Ni2Ir3Mo5 [No. 8] (external pressure of 10 GPa) was studied in r2SCAN, where its theoretical band gap equals 0.00 eV.
W2Zr2N3 [No. 12] ([100] axis strained by +1.6%, remaining dimensions unchanged) was studied in HISS, where its theoretical band gap equals 0.00 eV.
PbSnPd5 [No. 123] (+1% uniaxial deformation along [001]) was studied in MS1, where its theoretical band gap equals 0.00 eV.
Within HSE06, MnNi2Al4 [R-3m] is found to have a theoretical band gap of 0.00 eV.
Within LDA, CdClI [No. 11] (+2.4% uniaxial deformation along [001]) is found to have a theoretical band gap of 2.02 eV.
ZrSiC2 [No. 160] was studied in HSE06, where its theoretical band gap equals 0.33 eV.
Within M08-HX, ZnAg2Ba2O2Te2 [No. 139] is found to have a theoretical band gap of 3.91 eV.
Within HSE06+D3, AuS2Br [No. 20] is found to have a theoretical band gap of 1.65 eV.
AlB2NSb2 [No. 156] was studied in PBEsol, where its theoretical band gap equals 0.00 eV.
epsilon-indium sulphide (+0.75% uniaxial deformation along [0001]) was studied in r2SCANh, where its theoretical band gap equals 1.60 eV. In experiments on unstrained In2S3 (beta, tetragonal, I41/amd), the band gap is 2.0 eV (single crystal, optical absorption).
Within PBEsol, Co3CuAl2 [P3m1] (at 1.5 GPa) is found to have a theoretical band gap of 0.00 eV.
Within MS0, Ir2Te [No. 194] (in the Pt2Te lattice) is found to have a theoretical band gap of 0.00 eV.
NbHf7C2N2 [No. 25] was studied in HSE12s, where its theoretical band gap equals 0.00 eV.
AgLaS [No. 129] was studied in HSEsol, where its theoretical band gap equals 0.00 eV.
Ga2STe2 [No. 44] ((100)-plane biaxial strain: +0.75%) was studied in TASK, where its theoretical band gap equals 2.51 eV.
Within HSE06, VInSrBaO6 [No. 216] (in the BaSrCoVO6 lattice) is found to have a theoretical band gap of 3.48 eV.
Within PBEsol+SOC, Ni4CoY2Ge3 [No. 115] is found to have a theoretical band gap of 0.00 eV.
Pt2Nb3Ti3 [No. 155] was studied in MS0, where its theoretical band gap equals 0.00 eV.
Sn4Fe [No. 124] ((001)-plane biaxial strain: +1%) was studied in HSE06, where its theoretical band gap equals 0.00 eV.
Al2Cd2SiGeO8F2 [No. 5] was studied in HSE06, where its theoretical band gap equals 4.45 eV.
GaAlS2Se [No. 36] ((010)-plane biaxial strain: +1.6%) was studied in DD-r2SCANH, where its theoretical band gap equals 3.49 eV.
Rb2TeSeS4 [No. 1] (+2.4% uniaxial deformation along [001]) was studied in HSE06, where its theoretical band gap equals 2.06 eV.
Hg5Se4Te [R3m] (+3% biaxial strain in the (0001) plane) was studied in r2SCANh, where its theoretical band gap equals 0.18 eV.
Within r2SCAN+rVV10, AgPd [No. 59] is found to have a theoretical band gap of 0.00 eV.